Simulation summary

compound, space group, system, method, remark, result, measured
Hf2P, P-62m, -, SevenNet-0 (machine-learned potential), -, volume 18.0 Å³ per atom, -
In3Al4P3As4, R3m, -0.8% uniaxial strain along [0001], DFT (r2SCAN), -, volume 24.0 Å³ per atom, -
AuC6, "P6/mmm, hexagonal", P = 3 GPa, GFN1-xTB (tight binding), doubtful: it relaxed to a cell whose proportions differ from the given one's by over 8%, volume 12.2 Å³ per atom, -
GeLaLiP2, "Pmmm, orthorhombic", -, SevenNet-0 (machine-learned potential), -, formation energy -0.73 eV per atom, -
O2SnSr, "P4mm, tetragonal", -, DFT (LDA), -, calculated smallest direct gap 1.483 eV, -
monoclinic GaAlO3, C2/m, -, DFT-PBEsol, -, calculated band gap 3.31 eV, "GaAlO3 (alloy, R-3c): band gap = 6.45 eV (film, XPS energy-loss onset)"
Cl6SbTl3, "Fm-3m, cubic", P = 1.5 GPa, PET-OMat-S (machine-learned potential), -, volume 33.9 Å³ per atom, -
ZrMoSe2Te2, P3m1, -, PBE+D3(BJ), -, density 6.934 g/cm³; mean distance to the nearest neighbour 2.678 Å; lattice constant a 3.528 Å; lattice constant c 13.34 Å; mean distance from the Zr site to its 6 nearest neighbours 2.777 Å, -
GdNi4Sn2, P42/mnm, -, PBE+U, -, volume 16.6 Å³ per atom, -
W3Re, Immm, -, DFT (r2SCAN), -, volume 15.7 Å³ per atom, -
CuF2, "P42/mnm, tetragonal", -, DFT-PBEsol, -, volume 11.2 Å³ per atom, CuF2 (P21/c): volume = 11.57 Å³/atom (diffraction)
SrTiO3, P4mm, -, revPBE, doubtful: it includes the strain energy of another functional's geometry, formation energy -2.93 eV per atom, "SrTiO3 (Pm-3m): formation enthalpy = -1671 kJ/mol (298 K, Kubaschewski's thermochemical tables)"
Mn2SeTe, "P-6m2, hexagonal", (11-20) in-plane biaxial strain of +0.5%, DFT-PBE, -, lattice constant a 3.931 Å; lattice constant c 6.370 Å; density 6.192 g/cm³; mean distance to the nearest neighbour 2.733 Å; shortest distance from Te to its first shell of neighbours 2.832 Å; longest distance from Te to its first shell of neighbours 2.840 Å, -
As2In3P4Sb3, "Cm, monoclinic", -, DFT-PBEsol, doubtful: it includes the strain energy of another functional's geometry, formation energy 0.14 eV per atom, -
O3Sc2, "P-3m1, trigonal", under uniaxial strain of +3.6% in the [11-20] direction, DFT-PBEsol, -, "energy relative to the unstrained cell 1.355 meV/atom; uniaxial stress, positive in tension 1.606 GPa", -
InSe, -, "free-standing 2D crystal, both in-plane lattice constants changed by +1%", hybrid DFT (HSE06), -, electron affinity 4.39 eV, -
tetragonal SiS2, I-42d, -, DFT-PBEsol, -, volume 21.7 Å³ per atom, volume = 21.34 Å³/atom (diffraction)
K3Sb, P63/mmc, -1% biaxial strain in the (0001) plane, DFT-PBEsol, -, lattice constant a 5.960 Å; lattice constant c 10.71 Å; density 2.408 g/cm³; mean distance to the nearest neighbour 3.500 Å; shortest distance from Sb to its first shell of neighbours 3.441 Å; longest distance from Sb to its first shell of neighbours 3.883 Å, "unstrained K3Sb (hP8, P63/mmc): a = 6.04 Å; unstrained K3Sb (hexagonal, P63/mmc): density = 2.35 g/cm³ (calculated from crystal structure)"
CMgSeSn, "R3m, rhombohedral", under uniaxial strain of -1.6% in the [11-20] direction, DFT (LDA), -, volume 21.3 Å³ per atom, -
AsSb3, "R-3m, rhombohedral", -, DFT-PBE, -, volume 29.8 Å³ per atom, -
AgClPSb, "Amm2, orthorhombic", -, PBE+D3(BJ), -, longest distance from Sb to its first shell of neighbours 3.120 Å, -
AlGaN2, "R3m, rhombohedral", -, DFT-PBE, -, static dielectric constant 9.6, -
O4SnTi, "Pnc2, orthorhombic", "-2.4% strain along [010], no Poisson relaxation", DFT-PBE, doubtful, hole mass (harmonic mean over directions) 1.742 m_e, -
Fe2PtNi, Pmmm, -, DFT (LDA), -, net magnetic moment 1.53 μB per atom, -
cubic Br3CsPb, -, -, revPBE+SOC, -, calculated band gap 0.92 eV, -
AgAuCu, "I4mm, tetragonal", P = 16 GPa, DFT (LDA), -, calculated band gap 0.00 eV, -
cubic perovskite CdCsF3, "Pm-3m, cubic", -, PBEsol+D3, -, calculated smallest direct gap 4.391 eV, -
cubic CuF3Rb, -, -, optB86b-vdW, -, density of states within about 0.4 eV of the Fermi level 0.352 states/eV per atom, -
HfMoN2, C2/m, -, LAK, -, density of states within about 0.4 eV of the Fermi level 0.306 states/eV per atom, -
Ge2NbSi2Ti3, "Pmmm, orthorhombic", under uniaxial strain of +2% in the [001] direction, DFT (r2SCAN), -, lattice constant a 3.598 Å; lattice constant b 4.551 Å; lattice constant c 7.631 Å; density 5.820 g/cm³; mean distance to the nearest neighbour 2.615 Å; shortest distance from Ti to its first shell of neighbours 2.600 Å, -
L12 Fe3Ni, -, -, r2SCAN+rVV10, -, density of states within about 0.2 eV of the Fermi level 0.925 states/eV per atom; spin polarisation near the Fermi level -76.30 %; largest spin moment on one atom 2.669 μB, -
Cl3Fe2P3Sb2, "Pmm2, orthorhombic", -, SevenNet-l3i5 (machine-learned potential), doubtful: it relaxed to a cell whose proportions differ from the given one's by over 8%, lowest optical phonon at the zone centre (negative if imaginary) -83.61 cm⁻¹, -